Calculated properties

HSE06 gives Ca(OH)2 [C2/c] a net magnetic moment of 0.00 μB/atom. PBE predicts that KNi2S2 [I4/mmm, tetragonal] has a formation energy of -0.61 eV/atom. r2SCAN gives Cs2PbF6 [P63mc] a density of 5.21 g/cm³ and a cohesive energy of 3.69 eV/atom. r2SCAN+rVV10, Reuss's bound at 300 K predicts that KBe2(BO3)F2 [R32] has a Reuss bulk modulus at 300 K by r2SCAN of 25.7 GPa. In experiments on KBe2(BO3)F2 (R32), the bulk modulus is 32 GPa (synchrotron powder XRD to 9.7 GPa). r2SCAN gives TiAu2 [I4/mmm, tetragonal] a largest atomic moment of 0.65 μB, a magnetisation of 0.00 T, a size of the spin polarisation at Fermi level of 0.0 % and a lead of parallel spins over the best other order of -18 meV per magnetic atom. r2SCAN+U predicts that alpha-NbO(PO4) has a volume of 12.1 Å³/atom. Measurements on it find a volume of 11.97 Å³/atom (diffraction). r2SCAN gives LaMnSi3 [I4mm, tetragonal] a largest atomic moment of 2.43 μB, a magnetisation of 0.00 T, a size of the spin polarisation at Fermi level of 0.0 % and a lead of parallel spins over the best other order of -24 meV per magnetic atom. r2SCAN+U gives KCoF4 [P4/mbm, tetragonal] a formation energy of -2.50 eV/atom. HSE06 gives CsNaCa2Bi2 [P-3m1] a calculated least direct gap of 1.23 eV. HSEsol predicts that LiAlTe2 [I-42d, tetragonal] has a formation energy of -0.84 eV/atom. r2SCAN+rVV10 predicts that HfTiSe4 [P2/m, monoclinic] has a net magnetic moment of 0.00 μB/atom. r2SCAN gives U3Pt7 [I4/mmm, tetragonal] a formation energy of -0.92 eV/atom.